PBE predicts that the (10-10) surface of delta-AuSn [P63/mmc] (11.5 Å film) has a workfunction of 4.28 eV.

PBEsol gives a RuPt(100) slab [Pmn21] (film thickness 5.4 Å) a workfunction of 5.01 eV.

PW91 predicts that a PtNiGe2(100) slab [Pmn21] (film thickness 7.3 Å) has a workfunction of 4.66 eV.

When C (graphene, P63/mmc) is measured, the work function is 4.5 eV (monolayer, UPS). LDA gives a sheet of C [R-3m] (1-layer slab) (remark: doubtful) a workfunction of 4.49 eV.

PBEsol gives a NiCuSe2S2(110) slab [P2/m] (film thickness 5.8 Å) a workfunction of 5.08 eV.

r²SCAN predicts that a PdSn4(001) slab [Ccce] (film thickness 12.8 Å) has a workfunction of 4.38 eV.

r²SCAN predicts that an ordered Ta0.5Nb0.5Tc(110) slab [Fm-3m] (film thickness 9.0 Å) has a workfunction of 4.63 eV.

HSEsol predicts that an ordered Sc0.6In0.4N(100) slab [C2/m] (film thickness 9.2 Å) has a workfunction of 5.26 eV.

PBE predicts that the (100) surface of IrCuAl4 [I422] (9.1 Å film) has a workfunction of 4.23 eV.

PBEsol gives a NbTiO4(100) slab [Cmmm] (film thickness 6.7 Å) a workfunction of 4.67 eV.

PBE gives the (11-20) surface of SiTiN2 [R-3m] (8.3 Å film) a workfunction of 4.17 eV.

revPBE+D3(BJ) predicts that Se substituting for P in a sheet of Zn2PBr (25% Se) (remark: doubtful) has a workfunction of 2.61 eV.

r²SCAN predicts that a LuNi2B2C(100) slab [I4/mmm] (film thickness 6.9 Å) has a workfunction of 4.28 eV.

LDA predicts that a MoB4(110) slab [Immm] (film thickness 5.1 Å) has a workfunction of 5.21 eV.

PBE predicts that the (11-20) surface of CoSe [P63/mmc] (8.9 Å film) has a workfunction of 4.77 eV.

PBEsol predicts that a sheet of TiMoTe4 (remark: doubtful) has a workfunction of 5.01 eV.

PBE predicts that the (110) surface of AgSe [F-43m] (10.5 Å film) has a workfunction of 5.82 eV.

When TiN (Fm-3m) is measured, the work function is 4.7 eV. PBEsol predicts that the (11-20) surface of TiN [P-6m2] (5.7 Å film) has a workfunction of 3.96 eV.

r²SCAN+rVV10 predicts that a CeCo2Si2(100) slab [I4/mmm] (film thickness 5.8 Å) has a workfunction of 4.08 eV.

PBEsol predicts that a LiCoAs(001) slab [P4/nmm] (film thickness 12.1 Å) has a workfunction of 2.97 eV.

PBE gives the (110) surface of Ni3Sn4 [C2/m] (7.7 Å film) a workfunction of 4.43 eV.

PBEsol gives a MnZn(110) slab [Pm-3m] (film thickness 6.2 Å) a workfunction of 4.77 eV.

PBE gives a (100) film of SiO2 (roughly 10 Å in thickness, outermost O sites occupied by Se) a workfunction of 3.56 eV.

LDA predicts that the (001) surface of Zr2TaC2N [I4/mmm] (6.8 Å film) has a workfunction of 3.15 eV.

When Cu (Fm-3m) is measured, the work function is 4.46 eV (polycrystal, contact potential). PBEsol gives a hcp Cu(0001) slab [P63/mmc] (film thickness 6.2 Å) a workfunction of 4.90 eV.

PBE predicts that a TiHfCN(11-20) slab [R3m] (film thickness 9.4 Å) has a workfunction of 2.94 eV.

r²SCAN predicts that a LaCuSbO(101) slab [P4/nmm] (film thickness 7.6 Å) has a workfunction of 2.46 eV.

PBE gives an ordered RuGe0.5Si0.5(110) slab [P4/mmm] (film thickness 4.2 Å) a workfunction of 4.82 eV.

WC predicts that a CoNi4(001) slab [C2/m] (film thickness 5.2 Å) has a workfunction of 4.42 eV.

PBE predicts that a (001) film of W (about 14 Å thick) has a workfunction of 4.14 eV.

PBEsol predicts that the (100) surface of VNbO4 [Imm2] (7.9 Å film) has a workfunction of 4.11 eV.

PBE gives a NbPt2(010) slab [Immm] (film thickness 9.9 Å) a workfunction of 4.42 eV.